Computed values

hexagonal InAlSeS2 (P6_1), temperature: 300 by DFT-r2SCAN -> lattice thermal conductivity in its best direction at 300 K by the Boltzmann equation in r2SCAN 3.58 W/(m K), mean lattice thermal conductivity with one isotope of each element at 300 K by the Boltzmann equation in r2SCAN 3.06 W/(m K), share of the heat-carrying phonons' scattering that is by four-phonon collisions at 300 K by the Boltzmann equation in r2SCAN 6.8 %, free path beyond which half of the heat is carried at 300 K by the Boltzmann equation in r2SCAN 119.1 nm, lattice thermal conductivity along a at 300 K by the Boltzmann equation in r2SCAN 2.75 W/(m K), lattice thermal conductivity along b at 300 K by the Boltzmann equation in r2SCAN 2.75 W/(m K)
rhombohedral indium gallium zinc oxide (R3m) by DFT-r2SCAN -> density 6.37 g/cm³, energy above competing phases 23 meV/atom, cohesive energy 4.43 eV/atom; vs expt.: ZnInGaO4 (amorphous): density = 5.9 g/cm³ (film, X-ray reflectivity)
tetragonal ordered Cd0.2Zn0.8Te (I-4) by DFT-r2SCAN -> net moment 0.0 μB/atom
monoclinic NiPt3Si4 (P2_1/m), (1 0 -2) slab, no spin by DFT-r2SCAN -> surface energy 1.5 J/m2
hexagonal IrAl3 (P6_3/mmc) by DFT-r2SCAN -> volume 15 Å³/atom
orthorhombic K2Na3SiP3 (Pnma) by DFT-r2SCAN -> volume 25 Å³/atom; vs expt.: volume = 25.05 Å³/atom (diffraction)
GaAlSb2 (R3m) by Boltzmann equation in r2SCAN -> share of the lattice thermal conductivity that is tunnelling between modes at 300 K by the Boltzmann equation in r2SCAN 0.12 %, ratio of the best direction's lattice thermal conductivity to the worst's at 300 K by the Boltzmann equation in r2SCAN 1.09, lattice thermal conductivity in its worst direction at 300 K by the Boltzmann equation in r2SCAN 38.54 W/(m K), mean width of the phonons, as a share of their frequency, at 300 K by the Boltzmann equation in r2SCAN 0.38 %, mean lattice thermal conductivity at 300 K by the Boltzmann equation in r2SCAN 40.84 W/(m K)
NiAs-type MnSb (P63/mmc), (11-23) surface by DFT-r2SCAN -> work function 4.4 eV